Simulation summary

We ran HSE06 on KYGeS4 (P2_1, #4) and found that its lattice constant a is 6.520 Å, its lattice constant b is 6.690 Å and its lattice constant c is 8.716 Å. As measured, it has a = 6.428, b = 6.641, c = 8.612 Å (single crystal, 293 K, single-crystal X-ray diffraction, on the paper's own axes).
When Zr8Sn(110) (I4/mmm, #139) (13.6 Å film) is calculated with MACE-MPA-0 (machine-learned potential), the surface energy is 1.5 J/m².
We ran MACE-MPA-0 (machine-learned potential) on VCu5 (P2/m, #10) and found that its volume is 13 Å³ per atom.
When Mg2Cr3GaS8 (R-3m, #166) is calculated with HSE06 (remark: not the ground state), the calculated widest gap near the Fermi level is 1.934 eV, the calculated gap between filled and empty levels is 1.934 eV and the largest spin moment on one atom is 3.059 μB.
We ran HSE06 on the neutral Cd self-interstitial in ordered Cd0.25Hg0.25Zn0.5Se (P-42m, #111) (32-atom cell, from the pure elements) (remark: doubtful: it includes the strain energy of another functional's geometry) and found that its defect formation energy is 2.1 eV.
When Sr2CuAsO (P21/m) is calculated with SOGGA11, the volume is 23 Å³ per atom.
We ran r²SCAN on an Au substitutional on Ru in La5Ru2 (P-1, #2) (1 in 8) and found that its substitution energy is -0.9 eV.
When Mg2Au3Ag4 (C2/m, #12) is calculated with EAM (force field), the lowest optical phonon at the zone centre (negative if imaginary) is 47.45 cm⁻¹.